Calculated properties

r2SCAN0 run on CaWS4 (#13) finished: calculated bandgap energy = 1.95 eV
B1WC run on C7H9N (#15) finished: calculated bandgap energy = 4.92 eV
PBEsol run on Cr3C2 (#63), +2.4% [010] uniaxial strain, lateral dimensions fixed finished: calculated bandgap energy = 0.00 eV; vs measured: unstrained Cr3C2 (Pnma): band gap 0 eV (metallic, no gap)
r2SCAN+SOC run on IrIn2 (#70), +1.5% isotropic strain within the (001) plane finished: calculated bandgap energy = 0.00 eV
HSE06 run on Ca2TaN3 (#12) finished: calculated bandgap energy = 1.84 eV
PBE0-1/3 run on Li3AsO4 (#218), -3% isotropic strain within the (001) plane finished: calculated bandgap energy = 7.73 eV
PBEsol run on ordered Mg0.625Cd0.375 (#65), using the Mg5Ag3 cell parameters finished: calculated bandgap energy = 0.00 eV
HSE06 run on Fe10CoPd (C2/m), -2% uniaxial strain along [010] finished: calculated bandgap energy = 0.00 eV
AM05 run on Ta8Si (#139) finished: calculated bandgap energy = 0.00 eV
HSE06 run on Al3NO7 (#160) finished: calculated bandgap energy = 4.43 eV
HSE06 run on wurtzite ZnTe (P63mc) finished: calculated bandgap energy = 2.29 eV; vs measured: ZnTe (P63mc): band gap 2.3 eV (nanostructure, micro-photoluminescence of single nanowires at room temperature)
HSE06 run on Y2AsPO6 (#160) finished: calculated bandgap energy = 4.87 eV
HSE06 run on WHfSSe2Te (#156) finished: calculated bandgap energy = 0.00 eV
r2SCAN run on IrPtNiGa (#129) finished: calculated bandgap energy = 0.00 eV
HLE17 run on KF5 (#141) finished: calculated bandgap energy = 1.27 eV
MS2 run on Ti2MnIn (P4/mmm), at 2 GPa finished: calculated bandgap energy = 0.00 eV
MN12-SX run on Cd5ZnS4TeSe (#6) finished: calculated bandgap energy = 1.15 eV
HSE06 run on AgPtB (#164) finished: calculated bandgap energy = 0.00 eV
optB86b-vdW run on Hf2Al2NbN5 (#166) finished: calculated bandgap energy = 0.00 eV
WC run on Cr2Ru3Al (#123) finished: calculated bandgap energy = 0.00 eV
r2SCAN+D4 run on Ga3AlN3P (#6) finished: calculated bandgap energy = 0.26 eV
PBEsol run on ZrRuCoGe (#131) finished: calculated bandgap energy = 0.00 eV
N12-SX run on Mg4TaAg5 (#123) finished: calculated bandgap energy = 0.00 eV
HSE12s run on LaFCl2 (#194), -0.8% isotropic strain within the (0001) plane finished: calculated bandgap energy = 6.15 eV